Computed values

According to r2SCAN+rVV10, ScOI in C2/m (at 300 K) has a phononic part of the thermal conductivity for heat flow along the crystallographic a axis of 0.74 W m-1 K-1, a lattice contribution to the b-axis thermal conductivity of 6.9 W m-1 K-1 and a LTC along the c-axis of 4.3 W m-1 K-1.
According to r2SCAN+U, Al<sub>8</sub>CoZn<sub>3</sub>O<sub>16</sub> in P-4m2 (calculated at 600 K) has a phononic part of the thermal conductivity for heat flow along the crystallographic a axis of 12 W m-1 K-1, a lattice contribution to the b-axis thermal conductivity of 12 W m-1 K-1 and a LTC along the c-axis of 12 W m-1 K-1.
According to r2SCAN meta-GGA, Ga<sub>2</sub>MnSe<sub>2</sub>S<sub>2</sub> in P1 (calculated at 300 K) has a phononic part of the thermal conductivity for heat flow along the crystallographic a axis of 7.1 W m-1 K-1, a lattice contribution to the b-axis thermal conductivity of 7.3 W m-1 K-1 and a LTC along the c-axis of 9.9 W m-1 K-1.
According to r2SCAN meta-GGA, Lu<sub>2</sub>CaO<sub>4</sub> in Pnma (calculated at 300 K) has a lattice component of thermal conductivity (κ<sub>l</sub>) of 3.0 W m-1 K-1, an isotopically pure κ<sub>ph</sub> of 3.1 W m-1 K-1, a lattice contribution to the thermal conductivity with 100 nm grains of 2.4 W m-1 K-1, a phonon thermal diffusivity D<sub>ph</sub> of 1.2 mm²/s, an isochoric volumetric heat capacity of 2.61 MJ/(m³ K) and a heat-capacity-weighted anharmonic phonon linewidth as a percentage of frequency of 3.8.
Experimentally, MgO (Fm-3m) has a thermal conductivity of 36 W/(m K) (approximate value). At the r2SCAN meta-GGA level, MgO in P63mc (at 300 K) shows a lattice component of thermal conductivity (κ<sub>l</sub>) of 85 W m-1 K-1, an isotopically pure κ<sub>ph</sub> of 95 W m-1 K-1, a lattice contribution to the thermal conductivity with 100 nm grains of 50 W m-1 K-1, a phonon thermal diffusivity D<sub>ph</sub> of 34 mm²/s, an isochoric volumetric heat capacity of 2.52 MJ/(m³ K) and a heat-capacity-weighted anharmonic phonon linewidth as a percentage of frequency of 0.37.
At the r2SCAN meta-GGA level, L21 FeCo<sub>2</sub>Ge (calculated at 300 K) (remark: metallic, and in good metals electrons carry most of the heat; the lattice part leaves out scattering by electrons, so may be too high) shows a lattice component of thermal conductivity (κ<sub>l</sub>) of 30 W m-1 K-1, an isotopically pure κ<sub>ph</sub> of 32 W m-1 K-1, a lattice contribution to the thermal conductivity with 100 nm grains of 22 W m-1 K-1, a phonon thermal diffusivity D<sub>ph</sub> of 9.1 mm²/s, an isochoric volumetric heat capacity of 3.27 MJ/(m³ K) and a heat-capacity-weighted anharmonic phonon linewidth as a percentage of frequency of 0.46.
According to r2SCAN+U, RhFe<sub>2</sub>Ba<sub>3</sub>O<sub>9</sub> in P6<sub>3</sub>mc (calculated at 600 K) has a phononic part of the thermal conductivity for heat flow along the crystallographic a axis of 1.8 W m-1 K-1, a lattice contribution to the b-axis thermal conductivity of 1.8 W m-1 K-1 and a LTC along the c-axis of 1.6 W m-1 K-1.
In experiments on MnPS3 (C2/m), the thermal conductivity is 6.3 W/(m K) (single crystal, in the basal plane, 300 K, time-resolved magneto-optical Kerr effect) and the thermal conductivity is 1.1 W/(m K) (single crystal, along c, 300 K, time-resolved magneto-optical Kerr effect). At the r2SCAN+rVV10 level, MnPS<sub>3</sub> (manganese phosphorus trisulfide) in C2/m (calculated at 300 K) shows a phononic part of the thermal conductivity for heat flow along the crystallographic a axis of 6.9 W m-1 K-1, a lattice contribution to the b-axis thermal conductivity of 6.1 W m-1 K-1 and a LTC along the c-axis of 2.5 W m-1 K-1.
According to r2SCAN meta-GGA, MnCu<sub>2</sub>GeS<sub>4</sub> in I-42m (calculated at 300 K) has a lattice component of thermal conductivity (κ<sub>l</sub>) of 6.7 W m-1 K-1, an isotopically pure κ<sub>ph</sub> of 6.8 W m-1 K-1, a lattice contribution to the thermal conductivity with 100 nm grains of 3.1 W m-1 K-1, a phonon thermal diffusivity D<sub>ph</sub> of 3.4 mm²/s, an isochoric volumetric heat capacity of 1.97 MJ/(m³ K) and a heat-capacity-weighted anharmonic phonon linewidth as a percentage of frequency of 2.6.
According to r2SCAN+rVV10, CaY2Te2Se2 in P2/m (at 300 K) has a phononic part of the thermal conductivity for heat flow along the crystallographic a axis of 4.6 W m-1 K-1, a lattice contribution to the b-axis thermal conductivity of 5.3 W m-1 K-1 and a LTC along the c-axis of 3.2 W m-1 K-1.
At the r2SCAN+rVV10 level, SnCd<sub>2</sub>SiAs<sub>4</sub> in I-42m (calculated at 300 K) shows a lattice component of thermal conductivity (κ<sub>l</sub>) of 5.7 W m-1 K-1, an isotopically pure κ<sub>ph</sub> of 5.8 W m-1 K-1, a lattice contribution to the thermal conductivity with 100 nm grains of 2.9 W m-1 K-1, a phonon thermal diffusivity D<sub>ph</sub> of 3.8 mm²/s, an isochoric volumetric heat capacity of 1.50 MJ/(m³ K) and a heat-capacity-weighted anharmonic phonon linewidth as a percentage of frequency of 1.2.
At the r2SCAN meta-GGA level, Sr2CrPaS6 in P21/c (at 600 K) shows a lattice component of thermal conductivity (κ<sub>l</sub>) of 1.3 W m-1 K-1, an isotopically pure κ<sub>ph</sub> of 1.3 W m-1 K-1, a lattice contribution to the thermal conductivity with 100 nm grains of 1.0 W m-1 K-1, a phonon thermal diffusivity D<sub>ph</sub> of 0.72 mm²/s, an isochoric volumetric heat capacity of 1.74 MJ/(m³ K) and a heat-capacity-weighted anharmonic phonon linewidth as a percentage of frequency of 4.9.
According to r2SCAN+U, Mn<sub>2</sub>Ge<sub>3</sub>O<sub>8</sub> in C2/m (calculated at 300 K) has a lattice component of thermal conductivity (κ<sub>l</sub>) of 11 W m-1 K-1, an isotopically pure κ<sub>ph</sub> of 11 W m-1 K-1, a lattice contribution to the thermal conductivity with 100 nm grains of 6.7 W m-1 K-1, a phonon thermal diffusivity D<sub>ph</sub> of 3.9 mm²/s, an isochoric volumetric heat capacity of 2.82 MJ/(m³ K) and a heat-capacity-weighted anharmonic phonon linewidth as a percentage of frequency of 1.7.
At the r2SCAN+rVV10 level, In4SnSe8 in R3m (at 300 K) shows a lattice component of thermal conductivity (κ<sub>l</sub>) of 1.7 W m-1 K-1, an isotopically pure κ<sub>ph</sub> of 1.7 W m-1 K-1, a lattice contribution to the thermal conductivity with 100 nm grains of 1.0 W m-1 K-1, a phonon thermal diffusivity D<sub>ph</sub> of 1.1 mm²/s, an isochoric volumetric heat capacity of 1.48 MJ/(m³ K) and a heat-capacity-weighted anharmonic phonon linewidth as a percentage of frequency of 3.4.
According to r2SCAN+rVV10, CaSr<sub>2</sub>S<sub>3</sub> in P-3m1 (calculated at 300 K) has a phononic part of the thermal conductivity for heat flow along the crystallographic a axis of 8.7 W m-1 K-1, a lattice contribution to the b-axis thermal conductivity of 8.7 W m-1 K-1 and a LTC along the c-axis of 7.6 W m-1 K-1.
At the r2SCAN meta-GGA level, GaNiDy<sub>3</sub>S<sub>7</sub> in P6<sub>3</sub> (calculated at 300 K) shows a phononic part of the thermal conductivity for heat flow along the crystallographic a axis of 1.4 W m-1 K-1, a lattice contribution to the b-axis thermal conductivity of 1.4 W m-1 K-1 and a LTC along the c-axis of 2.5 W m-1 K-1.
According to r2SCAN+U, MnSbO<sub>4</sub> in Cmmm (calculated at 600 K) has a phononic part of the thermal conductivity for heat flow along the crystallographic a axis of 15 W m-1 K-1, a lattice contribution to the b-axis thermal conductivity of 5.4 W m-1 K-1 and a LTC along the c-axis of 29 W m-1 K-1.
At the r2SCAN meta-GGA level, MgAs<sub>2</sub>O<sub>6</sub> in P-31m (calculated at 600 K) shows a lattice component of thermal conductivity (κ<sub>l</sub>) of 8.8 W m-1 K-1, an isotopically pure κ<sub>ph</sub> of 8.8 W m-1 K-1, a lattice contribution to the thermal conductivity with 100 nm grains of 7.0 W m-1 K-1, a phonon thermal diffusivity D<sub>ph</sub> of 2.4 mm²/s, an isochoric volumetric heat capacity of 3.71 MJ/(m³ K) and a heat-capacity-weighted anharmonic phonon linewidth as a percentage of frequency of 2.1.
At the r2SCAN+rVV10 level, AgLaBaSe<sub>2</sub>S in Cmcm (calculated at 300 K) shows a phononic part of the thermal conductivity for heat flow along the crystallographic a axis of 2.7 W m-1 K-1, a lattice contribution to the b-axis thermal conductivity of 1.4 W m-1 K-1 and a LTC along the c-axis of 1.9 W m-1 K-1.
According to r2SCAN meta-GGA, Ba2CaTeO6 in Fm-3m (at 600 K) has a lattice component of thermal conductivity (κ<sub>l</sub>) of 1.6 W m-1 K-1, an isotopically pure κ<sub>ph</sub> of 1.6 W m-1 K-1, a lattice contribution to the thermal conductivity with 100 nm grains of 1.5 W m-1 K-1, a phonon thermal diffusivity D<sub>ph</sub> of 0.63 mm²/s, an isochoric volumetric heat capacity of 2.61 MJ/(m³ K) and a heat-capacity-weighted anharmonic phonon linewidth as a percentage of frequency of 6.8.
At the r2SCAN meta-GGA level, W<sub>2</sub>Gd<sub>2</sub>O<sub>9</sub> in P-1 (calculated at 300 K) shows a lattice component of thermal conductivity (κ<sub>l</sub>) of 2.4 W m-1 K-1, an isotopically pure κ<sub>ph</sub> of 2.4 W m-1 K-1, a lattice contribution to the thermal conductivity with 100 nm grains of 1.9 W m-1 K-1, a phonon thermal diffusivity D<sub>ph</sub> of 0.98 mm²/s, an isochoric volumetric heat capacity of 2.48 MJ/(m³ K) and a heat-capacity-weighted anharmonic phonon linewidth as a percentage of frequency of 2.8.
At the r2SCAN+U level, VMg<sub>2</sub>O<sub>3</sub> in Immm (calculated at 300 K) shows a lattice component of thermal conductivity (κ<sub>l</sub>) of 35 W m-1 K-1, an isotopically pure κ<sub>ph</sub> of 37 W m-1 K-1, a lattice contribution to the thermal conductivity with 100 nm grains of 19 W m-1 K-1, a phonon thermal diffusivity D<sub>ph</sub> of 11 mm²/s, an isochoric volumetric heat capacity of 3.27 MJ/(m³ K) and a heat-capacity-weighted anharmonic phonon linewidth as a percentage of frequency of 0.64.
According to r2SCAN meta-GGA, Li<sub>2</sub>SiF<sub>6</sub> (lithium hexafluorosilicate) in P321 (calculated at 300 K) has a phononic part of the thermal conductivity for heat flow along the crystallographic a axis of 2.9 W m-1 K-1, a lattice contribution to the b-axis thermal conductivity of 2.9 W m-1 K-1 and a LTC along the c-axis of 2.8 W m-1 K-1.
According to r2SCAN+rVV10, Rb<sub>4</sub>SiTe<sub>4</sub> in P4<sub>2</sub>/nmc (calculated at 300 K) has a lattice component of thermal conductivity (κ<sub>l</sub>) of 0.60 W m-1 K-1, an isotopically pure κ<sub>ph</sub> of 0.60 W m-1 K-1, a lattice contribution to the thermal conductivity with 100 nm grains of 0.50 W m-1 K-1, a phonon thermal diffusivity D<sub>ph</sub> of 0.63 mm²/s, an isochoric volumetric heat capacity of 0.95 MJ/(m³ K) and a heat-capacity-weighted anharmonic phonon linewidth as a percentage of frequency of 4.1.
At the r2SCAN meta-GGA level, Hf<sub>3</sub>O<sub>3</sub>N<sub>2</sub> in Cmcm (calculated at 600 K) shows a lattice component of thermal conductivity (κ<sub>l</sub>) of 7.3 W m-1 K-1, an isotopically pure κ<sub>ph</sub> of 7.3 W m-1 K-1, a lattice contribution to the thermal conductivity with 100 nm grains of 4.7 W m-1 K-1, a phonon thermal diffusivity D<sub>ph</sub> of 2.7 mm²/s, an isochoric volumetric heat capacity of 2.73 MJ/(m³ K) and a heat-capacity-weighted anharmonic phonon linewidth as a percentage of frequency of 3.3.
At the r2SCAN meta-GGA level, IrVGe in F-43m (calculated at 600 K) shows a lattice component of thermal conductivity (κ<sub>l</sub>) of 16 W m-1 K-1, an isotopically pure κ<sub>ph</sub> of 16 W m-1 K-1, a lattice contribution to the thermal conductivity with 100 nm grains of 9.1 W m-1 K-1, a phonon thermal diffusivity D<sub>ph</sub> of 6.3 mm²/s, an isochoric volumetric heat capacity of 2.50 MJ/(m³ K) and a heat-capacity-weighted anharmonic phonon linewidth as a percentage of frequency of 0.74.
According to r2SCAN meta-GGA, Ga<sub>3</sub>Sr<sub>3</sub>SbSi<sub>2</sub>O<sub>14</sub> in P321 (calculated at 600 K) has a phononic part of the thermal conductivity for heat flow along the crystallographic a axis of 1.1 W m-1 K-1, a lattice contribution to the b-axis thermal conductivity of 1.1 W m-1 K-1 and a LTC along the c-axis of 1.6 W m-1 K-1.
At the r2SCAN meta-GGA level, SnCa<sub>4</sub>S<sub>5</sub> in I4 (calculated at 600 K) shows a phononic part of the thermal conductivity for heat flow along the crystallographic a axis of 2.2 W m-1 K-1, a lattice contribution to the b-axis thermal conductivity of 2.2 W m-1 K-1 and a LTC along the c-axis of 2.7 W m-1 K-1.
In the lab, LaPO4 (P21/c) shows a thermal conductivity of 3.61 W/(m K) (polycrystal, 298 K, from thermal diffusivity). At the r2SCAN meta-GGA level, LaPO4 in P21/c (at 300 K) shows a lattice component of thermal conductivity (κ<sub>l</sub>) of 3.5 W m-1 K-1, an isotopically pure κ<sub>ph</sub> of 3.5 W m-1 K-1, a lattice contribution to the thermal conductivity with 100 nm grains of 2.7 W m-1 K-1, a phonon thermal diffusivity D<sub>ph</sub> of 1.6 mm²/s, an isochoric volumetric heat capacity of 2.19 MJ/(m³ K) and a heat-capacity-weighted anharmonic phonon linewidth as a percentage of frequency of 1.7.
At the r2SCAN+rVV10 level, Ba6N2Te3 in R-3c (at 300 K) shows a lattice component of thermal conductivity (κ<sub>l</sub>) of 0.89 W m-1 K-1, an isotopically pure κ<sub>ph</sub> of 0.90 W m-1 K-1, a lattice contribution to the thermal conductivity with 100 nm grains of 0.75 W m-1 K-1, a phonon thermal diffusivity D<sub>ph</sub> of 0.76 mm²/s, an isochoric volumetric heat capacity of 1.18 MJ/(m³ K) and a heat-capacity-weighted anharmonic phonon linewidth as a percentage of frequency of 4.1.
According to r2SCAN+rVV10, InOCl (indium oxychloride) in Pmmn (calculated at 600 K) has a lattice component of thermal conductivity (κ<sub>l</sub>) of 3.3 W m-1 K-1, an isotopically pure κ<sub>ph</sub> of 3.4 W m-1 K-1, a lattice contribution to the thermal conductivity with 100 nm grains of 2.4 W m-1 K-1, a phonon thermal diffusivity D<sub>ph</sub> of 1.6 mm²/s, an isochoric volumetric heat capacity of 2.05 MJ/(m³ K) and a heat-capacity-weighted anharmonic phonon linewidth as a percentage of frequency of 5.6.
According to r2SCAN meta-GGA, Gd3CuGeS7 in P63 (at 300 K) has a phononic part of the thermal conductivity for heat flow along the crystallographic a axis of 2.0 W m-1 K-1, a lattice contribution to the b-axis thermal conductivity of 2.0 W m-1 K-1 and a LTC along the c-axis of 2.3 W m-1 K-1.